First-principles data

crystal	symmetry	case	theory	elastic stiffness constant C33 [GPa]	elastic stiffness constant C44 [GPa]	Poisson's ratio (Hill)	polycrystalline longitudinal sound velocity [km/s]	transverse acoustic velocity vT in polycrystalline form [km/s]	Debye temperature ΘD from the average sound velocity [K]	experimental value
tetragonal Al₈Ni₄Th	I4/mmm, No. 139	-	DFT (PBEsol)	256.3	74.84	0.235	6.462	3.805	514.8	-
GaN	-	on the lattice of AlN	DFT (PBEsol)	458.4	92.93	0.323	7.841	4.012	611.8	unstrained GaN (P63mc): C33 400 GPa (298 K), Poisson's ratio 0.183 (298 K), longitudinal speed of sound 7.799 km/s (single crystal, average of measured single-crystal elastic constants), transverse speed of sound 4.44 km/s (from the single-crystal elastic constants); unstrained GaN (wurtzite, P63mc): C44 105 GPa (single crystal, bulk), Debye temperature 600 K